Simulation summary

- wadsleyite (dimagnesium silicate): r²SCAN G-modulus 115 GPa, E-modulus 283 GPa [experiment: shear modulus = 114 GPa (wadsleyite); Mg2SiO4 (Pnma): Young's modulus = 198 GPa (296 K, from the bulk modulus and Poisson's ratio measured by Chung)]
- Y$_3$GaTe$_2$ (Immm, orthorhombic): r²SCAN G-modulus 35 GPa, E-modulus 89 GPa
- SrCa(CO$_3$)$_2$ (Pmc2$_1$, orthorhombic): r²SCAN G-modulus 34 GPa, E-modulus 88 GPa
- B2 ScAl (Pm$\bar{3}$m, cubic): GGA-PBEsol G-modulus 44.9 GPa, E-modulus 114 GPa